Calculated properties

Within r2SCAN meta-GGA, CsY2TlSe4 [P-6m2] (-1% uniaxial strain along [0001]) is found to have a volume per atom of 30.7 Å^3/atom.

2H-WSe2 [P63/mmc] (+3% uniaxial strain along [11-20]) was studied in rev-vdW-DF2, where its volume per atom equals 21.0 Å^3/atom. Measurements on unstrained WSe2 (P63/mmc) find a volume of 20.26 Å³/atom (diffraction).

Within PET-OMAD-S+D3(BJ) (machine-learned potential), Al<sub>7</sub>P<sub>2</sub>As<sub>3</sub>Sb<sub>2</sub> [R3m, No. 160] is found to have a volume per atom of 23.1 Å^3/atom.

Within PET-OMAD-S+D3(BJ) (machine-learned potential), orthorhombic tridymite (SiO<sub>2</sub>) [C222<sub>1</sub>, No. 20] ((100) plane strained biaxially by -2%) is found to have a volume per atom of 13.7 Å^3/atom. In the lab, unstrained SiO2 (C2221) shows a volume of 15.08 Å³/atom (diffraction).

Within r2SCAN meta-GGA, Sn<sub>2</sub>CdTe<sub>2</sub>Se [C2, No. 5] is found to have a volume per atom of 29.4 Å^3/atom.

Within r2SCAN+D3(BJ), fcc Ir [Fm-3m, No. 225] (-2.25% uniaxial deformation along [111]) is found to have a volume per atom of 13.9 Å^3/atom. As measured, unstrained Ir (Fm-3m) has a volume of 14.15 Å³/atom (diffraction).

Mn<sub>2</sub>As [P4/nmm, No. 129] (+3% uniaxial deformation along [100]) was studied in DFT (PBEsol), where its volume per atom equals 13.1 Å^3/atom. Experimentally, unstrained Mn2As (P4/nmm) has a volume of 14.86 Å³/atom (diffraction).

Al3BP4 [Pmm2] was studied in r2SCAN meta-GGA, where its volume per atom equals 18.2 Å^3/atom.

Bi<sub>2</sub>SnTe<sub>4</sub> [R-3m, No. 166] was studied in GFN1-xTB (tight binding), where its volume per atom equals 28.9 Å^3/atom.

Zn<sub>2</sub>CdCs<sub>2</sub>O<sub>4</sub> [C2/m, No. 12] was studied in DFT-LDA, where its volume per atom equals 16.7 Å^3/atom.

Within HSE06 hybrid DFT, Al<sub>3</sub>GaP<sub>3</sub>Sb [Cm, No. 8] is found to have a volume per atom of 22.5 Å^3/atom.

Zn<sub>2</sub>BeTe<sub>3</sub> [P3m1, No. 156] (external pressure of 1.5 GPa) was studied in r2SCAN+SOC, where its volume per atom equals 25.9 Å^3/atom.

Within HSE06 hybrid DFT, CaSbNO2 [Ima2] is found to have a volume per atom of 12.3 Å^3/atom.

CdMgZnSSe2 [Cc] was studied in WC, where its volume per atom equals 24.3 Å^3/atom.

Within r2SCAN+SOC, La<sub>2</sub>CF<sub>2</sub> [P-3m1, No. 164] is found to have a volume per atom of 18.2 Å^3/atom.

TaAsO<sub>5</sub> [P4/nmm, No. 129] (-3.6% uniaxial deformation along [110]) was studied in HSE06 hybrid DFT, where its volume per atom equals 12.7 Å^3/atom.